Simulation summary

Q: What does HSE06+D3 give for C₆F₁₅P (R3̄)?
A: The lattice constant a is 13.46 Å, the lattice constant c is 10.72 Å, the density is 2.297 g/cm³, the mean distance to the nearest neighbour is 1.366 Å, the shortest distance from C to its first shell of neighbours is 1.331 Å and the longest distance from C to its first shell of neighbours is 1.355 Å.
In experiments on it, a = 13.459, c = 10.811 Å (100 K, diffraction).

Task: estimate the HSE06 result for Ruddlesden-Popper Sr2TiO4 (I4/mmm).
Answer: lattice constant a 3.885 Å, lattice constant c 12.57 Å, density 5.026 g/cm³, mean distance to the nearest neighbour 2.106 Å, shortest distance from Ti to its first shell of neighbours 1.942 Å and longest distance from Ti to its first shell of neighbours 1.976 Å
In the lab, it shows a = 3.884, c = 12.589 Å (295 K, powder XRD) and a density of 4.7 g/cm³.

Task: estimate the r2SCAN result for VGe (P213).
Answer: lattice constant a 4.842 Å, density 7.229 g/cm³ and mean distance to the nearest neighbour 2.447 Å

Q: What does r2SCAN give for GaFe₃N (Cmcm) (biaxial ε_∥ = +1.5%, (001) plane)?
A: The lattice constant a is 2.856 Å, the lattice constant b is 10.19 Å, the lattice constant c is 7.618 Å, the density is 7.529 g/cm³, the mean distance to the nearest neighbour is 2.049 Å and the shortest distance from Ga to its first shell of neighbours is 2.488 Å.

Task: estimate the r2SCAN result for Co₈TiY₃ (R3m) (at a pressure of 2.5 GPa) (remark: doubtful).
Answer: lattice constant a 4.968 Å, lattice constant c 24.19 Å, density 7.571 g/cm³, mean distance to the nearest neighbour 2.580 Å, shortest distance from Ti to its first shell of neighbours 2.809 Å and longest distance from Ti to its first shell of neighbours 3.023 Å

Q: What does r2SCAN give for Ce3Co2Zn2 (C2/m) (at 3 GPa)?
A: The lattice constant a is 11.18 Å, the lattice constant b is 3.392 Å, the lattice constant c is 7.416 Å, the density is 8.217 g/cm³, the mean distance to the nearest neighbour is 2.515 Å and the shortest distance from Ce to its first shell of neighbours is 2.434 Å.

Q: What does HSE06 give for Al₃Ga₄P₂As₅ (Imm2) (at a pressure of 4 GPa)?
A: The lattice constant a is 3.910 Å, the lattice constant b is 3.910 Å, the lattice constant c is 38.68 Å, the density is 4.474 g/cm³, the mean distance to the nearest neighbour is 2.385 Å and the shortest distance from P to its first shell of neighbours is 2.352 Å.

Q: What does r2SCAN give for NbW2Mo3Co7 (R3m) (-3.6% biaxial strain in the (0001) plane)?
A: The lattice constant a is 4.592 Å, the lattice constant c is 27.02 Å, the density is 11.72 g/cm³, the mean distance to the nearest neighbour is 2.454 Å, the shortest distance from Mo to its first shell of neighbours is 2.657 Å and the strain normal to the (0001) plane is 4.841 %.

Task: estimate the r2SCAN result for ordered HfSi₀.₅Ge₀.₅ (Fm3̄m) (at a pressure of 12 GPa).
Answer: lattice constant a 6.426 Å, density 11.46 g/cm³, mean distance to the nearest neighbour 2.783 Å and mean distance from the Hf site to its 8 nearest neighbours 2.783 Å

Task: estimate the r2SCAN result for Cd3SnS3Te (Amm2).
Answer: lattice constant a 4.149 Å, lattice constant b 11.12 Å, lattice constant c 8.280 Å, density 5.908 g/cm³ and mean distance to the nearest neighbour 2.722 Å

Task: estimate the r2SCAN result for Nb2SiC (P63/mmc).
Answer: lattice constant a 3.227 Å, lattice constant c 12.33 Å, density 6.745 g/cm³ and mean distance to the nearest neighbour 2.324 Å

Task: estimate the r2SCAN result for CdHg2S2Se (R3m) (-2.25% biaxial strain in the (0001) plane).
Answer: lattice constant a 4.153 Å, lattice constant c 31.83 Å, density 6.880 g/cm³, mean distance to the nearest neighbour 2.558 Å, shortest distance from S to its first shell of neighbours 2.535 Å and longest distance from S to its first shell of neighbours 2.567 Å

Task: estimate the r2SCAN result for Ni6Pd2Sn3Sb (Pmm2) (+1% uniaxial strain along [001]).
Answer: lattice constant a 4.323 Å, lattice constant b 5.051 Å, lattice constant c 8.858 Å, density 8.954 g/cm³, mean distance to the nearest neighbour 2.547 Å and shortest distance from Sb to its first shell of neighbours 2.611 Å

Q: What does r2SCAN give for GaZn₂Rh (P2₁/m) (biaxial ε_∥ = -0.5%, (001) plane)?
A: The lattice constant a is 5.171 Å, the lattice constant b is 4.113 Å, the lattice constant c is 5.324 Å, the density is 9.030 g/cm³, the mean distance to the nearest neighbour is 2.492 Å and the shortest distance from Zn to its first shell of neighbours is 2.418 Å.

Q: What does HSE06 give for hemusite (MoSnCu₆S₈) (at a pressure of 8 GPa)?
A: The lattice constant a is 10.49 Å, the density is 4.900 g/cm³, the mean distance to the nearest neighbour is 2.242 Å, the shortest distance from S to its first shell of neighbours is 2.234 Å, the longest distance from S to its first shell of neighbours is 2.362 Å and the change in volume is -10.23 %.
When MoSnCu6S8 (hemusite) at ambient pressure is measured, the density is 4.469 g/cm³ (calculated from X-ray cell).

Task: estimate the PBEsol result for orthorhombic TaBiO₄.
Answer: lattice constant a 5.655 Å, lattice constant b 11.76 Å, lattice constant c 4.970 Å, density 9.123 g/cm³ and mean distance to the nearest neighbour 1.975 Å
When it is measured, a = 5.638, b = 11.773, c = 4.961 Å (diffraction, on the paper's own axes). When TaBiO4 (phase not stated) is measured, the density is 9.149 g/cm³ (from XRD lattice parameters).

Q: What does HSE06 give for ordered Mg₀.₈Zn₀.₂S (R3m) ([112̄0] axis strained uniaxially by -0.75%)?
A: The lattice constant a is 3.966 Å, the lattice constant c is 48.73 Å, the density is 2.436 g/cm³, the mean distance to the nearest neighbour is 2.413 Å, the shortest distance from S to its first shell of neighbours is 2.348 Å and the longest distance from S to its first shell of neighbours is 2.451 Å.

Task: estimate the r2SCAN result for SnHf₂ (I4/mmm) (biaxial ε_∥ = +1.5%, (001) plane).
Answer: lattice constant a 3.718 Å, lattice constant c 9.579 Å, density 11.93 g/cm³, mean distance to the nearest neighbour 3.063 Å, shortest distance from Sn to its first shell of neighbours 3.063 Å and longest distance from Sn to its first shell of neighbours 3.718 Å

Q: What does r2SCAN give for Al₄Ga₃N₃As₄ (Imm2)?
A: The lattice constant a is 3.633 Å, the lattice constant b is 3.662 Å, the lattice constant c is 35.56 Å, the density is 4.624 g/cm³, the mean distance to the nearest neighbour is 2.160 Å and the shortest distance from Al to its first shell of neighbours is 2.010 Å.

Q: What does HSE06+D3 give for C₂HgN₂Se₂ (C2/m) (at a pressure of 1 GPa)?
A: The lattice constant a is 11.11 Å, the lattice constant b is 4.049 Å, the lattice constant c is 6.597 Å, the density is 4.610 g/cm³, the mean distance to the nearest neighbour is 1.539 Å and the shortest distance from C to its first shell of neighbours is 1.164 Å.

Task: estimate the r2SCAN result for Al6AsP5 (Cm) (+1% uniaxial strain along [001]).
Answer: lattice constant a 6.748 Å, lattice constant b 11.64 Å, lattice constant c 6.809 Å, density 2.586 g/cm³, mean distance to the nearest neighbour 2.378 Å and shortest distance from As to its first shell of neighbours 2.435 Å

Task: estimate the PBEsol result for AlGaPAs (Pmm2) (biaxial ε_∥ = -2%, (001) plane).
Answer: lattice constant a 3.854 Å, lattice constant b 3.856 Å, lattice constant c 5.665 Å, density 3.996 g/cm³, mean distance to the nearest neighbour 2.376 Å and shortest distance from As to its first shell of neighbours 2.420 Å

Q: What does r2SCAN+rVV10 give for PtSnS₃Te (P3m1) ([112̄0] axis strained uniaxially by -0.8%)?
A: The lattice constant a is 3.689 Å, the lattice constant c is 11.74 Å, the density is 6.488 g/cm³, the mean distance to the nearest neighbour is 2.549 Å, the shortest distance from Pt to its first shell of neighbours is 2.418 Å and the longest distance from Pt to its first shell of neighbours is 2.430 Å.

Q: What does r2SCAN+rVV10 give for Ga₂Fe₂S₅ (P6₃/mmc)?
A: The lattice constant a is 3.508 Å, the lattice constant c is 28.85 Å, the density is 4.446 g/cm³ and the mean distance to the nearest neighbour is 2.270 Å.

Q: What does r2SCAN+D3(BJ) give for monoclinic tetrathiafulvalene (C₆H₄S₄) (at a pressure of 8 GPa)?
A: The lattice constant a is 6.840 Å, the lattice constant b is 3.458 Å, the lattice constant c is 12.66 Å, the density is 2.308 g/cm³, the mean distance to the nearest neighbour is 1.299 Å and the shortest distance from C to its first shell of neighbours is 1.074 Å.
In the lab, C6H4S4 (P21/c) shows a = 7.352, b = 4.018, c = 13.901 Å (single crystal, 290 K, single-crystal X-ray diffraction, on the paper's own axes).

Task: estimate the PBEsol result for Hg₂U (P6/mmm) (biaxial ε_∥ = +3.6%, (0001) plane).
Answer: lattice constant a 5.243 Å, lattice constant c 2.887 Å, density 15.44 g/cm³, mean distance to the nearest neighbour 2.887 Å, shortest distance from U to its first shell of neighbours 2.887 Å and longest distance from U to its first shell of neighbours 3.354 Å
Experimentally, unstrained Hg2U (C32, P6/mmm) has a = 4.99, c = 3.23 Å. Experimentally, unstrained Hg2U (hexagonal, P6/mmm) has a density of 15.29 g/cm³.

Q: What does r2SCAN+D3(BJ) give for TaPt3Se8 (C2/m) (+1.6% uniaxial strain along [001])?
A: The lattice constant a is 23.36 Å, the lattice constant b is 3.660 Å, the lattice constant c is 6.466 Å, the density is 8.714 g/cm³, the mean distance to the nearest neighbour is 2.531 Å and the shortest distance from Ta to its first shell of neighbours is 2.581 Å.

Task: estimate the PBEsol result for Fe2PtAu3Ir2 (Pmmm).
Answer: lattice constant a 3.930 Å, lattice constant b 3.931 Å, lattice constant c 7.676 Å, density 17.95 g/cm³, mean distance to the nearest neighbour 2.727 Å and shortest distance from Au to its first shell of neighbours 2.732 Å

Task: estimate the r2SCAN result for Pb₃CdZr₅ (P6₃/mcm) (biaxial ε_∥ = -1%, (0001) plane).
Answer: lattice constant a 8.789 Å, lattice constant c 6.033 Å, density 9.792 g/cm³, mean distance to the nearest neighbour 2.953 Å, shortest distance from Cd to its first shell of neighbours 2.894 Å and longest distance from Cd to its first shell of neighbours 3.017 Å

Task: estimate the PBEsol result for Al₄Ni₂CoFeIr₄Zr₄ (I4̄2m).
Answer: lattice constant a 6.165 Å, lattice constant c 12.46 Å, density 10.34 g/cm³, mean distance to the nearest neighbour 2.674 Å, shortest distance from Ir to its first shell of neighbours 2.673 Å and longest distance from Ir to its first shell of neighbours 2.684 Å

Q: What does r2SCAN give for AlCuMg₂ (P6₃/mmc)?
A: The lattice constant a is 4.355 Å, the lattice constant c is 8.422 Å, the density is 3.340 g/cm³ and the mean distance to the nearest neighbour is 2.653 Å.

Q: What does r2SCAN give for Ta2SnO6 (C2/c)?
A: The lattice constant a is 17.29 Å, the lattice constant b is 4.877 Å, the lattice constant c is 5.563 Å, the density is 8.168 g/cm³, the mean distance to the nearest neighbour is 1.938 Å and the β of the conventional cell is 91.36 °.